[r2SCAN+U] BaFeO₂ in P3₁21: formation energy per atom = -2.2 eV/atom
[r²SCAN] Ca₂MnNbO₆ in P1, (101) facet: surface energy per unit area = 1.2 J m-2
[r²SCAN] GaNb₅Sb₂ in I4/mcm: cell volume per atom = 18 Å³/atom
[G0W0 from HSE06 with spin-orbit coupling] BiSeTeTl in R3̄m, start: HSE06: energy margin of the class assignment at the G0W0 level = 0.10 eV, signed inversion gap at the G0W0 level (negative when bands are inverted) = 0.10 eV, persistent inversion energy in the single-shot GW approximation = 0.10 eV
[r²SCAN] SrTaCu2As3 in P42/mnm: net spin moment = 0.0 μB/atom
[r2SCAN+rVV10] CuS₂Ti in C2/m: formation energy per atom = -1.1 eV/atom
[r²SCAN] vanadium dioxyfluoride in Cc: formation energy per atom = -2.6 eV/atom
[r2SCAN+rVV10] BaSe₂Te in P4̄2₁m: formation energy per atom = -1.3 eV/atom
[r²SCAN] Ag2SiO5 in P-1: site magnetic moment (max.) = 0.56 μB, saturation magnetization = 0.00 T, absolute DOS spin polarization at E_F = 0.00 %, FM stabilisation energy against the most favourable competing order = -23 meV per magnetic atom
[r²SCAN] MnNi2 in Immm: spin-spiral energy gain over the lowest collinear state = 0.0 meV per magnetic atom, magnitude of the spin-spiral wave vector q = 0 ° per nm, deviation from collinearity of the nearest mutually rotated spins in the spin spiral = 0.00 deg
[r2SCAN+rVV10] BaMgTe₂ in I4/mcm: G = 23 GPa, elastic modulus (E) = 56 GPa
[r²SCAN] AgBiF₆Tl in Cmmm: bulk elastic modulus = 77 GPa
[r²SCAN] SrBr2 in P4/n: ρ = 4.20 g/cm3, energy relative to the most stable decomposition products = -829 meV/atom, cohesive energy = 3.91 eV/atom [measured: density 4.22 g/cm³ (288 to 298 K), cohesive energy 271.8 kcal/mol (298 K)]
[r2SCAN+rVV10] CoMn₃P₃ in Cmc2₁: formation energy per atom = -0.5 eV/atom
[r2SCAN+rVV10] In₂NiSb₃ in P2: formation energy per atom = -0.2 eV/atom
[PBEsol] GaMn₂N in P6₃/mmc: site magnetic moment (max.) = 1.43 μB, saturation magnetization = 0.00 T, FM stabilisation energy against the most favourable competing order = -50 meV per magnetic atom
[r²SCAN] AuMgTi₂ in Pmmm: formation energy per atom = -0.3 eV/atom
[r2SCAN+rVV10] scandium(III) telluride in Immm: cell volume per atom = 30 Å³/atom [measured: Sc2Te3 (Fddd): volume 29.41 Å³/atom (298 K, diffraction)]
[r²SCAN] HfN₅SrY₃ in P4/nmm: ρ = 6.39 g/cm3, energy relative to the most stable decomposition products = 167 meV/atom, cohesive energy = 6.10 eV/atom
[r²SCAN] Ba2CuCoN2 in P21/c: site magnetic moment (max.) = 1.55 μB, saturation magnetization = 0.00 T, FM stabilisation energy against the most favourable competing order = -2 meV per magnetic atom
[r²SCAN] BeMgO₃Zn in C2/c: calculated direct gap E_g^dir = 3.60 eV
[HSE06] AgBr₄F₂₄NaNb₄ in P1̄: calculated direct gap E_g^dir = 0.98 eV
[r²SCAN] Na2Cd2OTe2 in P-1, no spin: cell volume per atom = 26 Å³/atom
[r²SCAN] AgBaO₃Zn in Pmm2: ρ = 6.69 g/cm3, energy relative to the most stable decomposition products = 29 meV/atom, cohesive energy = 4.08 eV/atom, density of states at the Fermi level = 0.10 per eV per atom